First-principles data

Within r²SCAN+SOC, LaAuSb$_2$ (P4/nmm, #129) is found to have a mean atomic volume of 26 Å^3/atom. In the lab, it shows a volume of 25.66 Å³/atom (diffraction). HfMoB$_2$ (Amm2, #38) was studied in PET-OMAD-S (machine-learned potential), where its lowest Γ-point phonon frequency excluding acoustic modes (imaginary reported as negative) equals 179.5 cm-1. Within PBEsol, HfAuNiCu (Pmmm, #47) is found to have a theoretical energy gap of 0.0 eV. BeCu$_2$SiTe$_4$ (I$\bar{4}$2m, #121) was studied in PBEsol, where its mean atomic volume equals 25 Å^3/atom. Ti2Au4Ni2B (I4/mmm) was studied in r²SCAN+rVV10, where its mean atomic volume equals 15 Å^3/atom. Within WC, MgPd$_2$As (Fm$\bar{3}$m, #225) is found to have an incompressibility of 120 GPa. Within r²SCAN, YSi$_2$TaO$_8$ (I$\bar{4}$m2, #119) is found to have a cell length a of 6.671 Å, a cell parameter along the c axis of 5.938 Å, a volumetric mass density of 5.707 g/cm^3 and an average nearest-neighbor distance of 1.715 Å. HfTa$_3$Pd$_2$Sb$_6$ (Fmm2, #42) was studied in PBEsol, where its theoretical energy gap equals 0.0 eV. Within optPBE-vdW, NaAuBaTe2 (P2/c) is found to have an incompressibility of 24 GPa. Hg2Tl4Cl3F (C222) was studied in PET-MAD-S 1.6 (machine-learned potential) (remark: doubtful: the cell and its end members may not have kept one structure), where its ΔE$_{mix}$ vs. I4/mmm HgTl$_2$F$_2$ and I4/mmm HgTl$_2$Cl$_2$ equals 26.32 meV per atom. ScPt$_2$Pb (Fm$\bar{3}$m, #225) was studied in LDA, where its theoretical energy gap equals 0.0 eV. MgHgO$_2$ (R$\bar{3}$m, #166) (+2% uniaxial strain along [1-100], other dimensions held) was studied in LDA, where its theoretical energy gap equals 1.9 eV.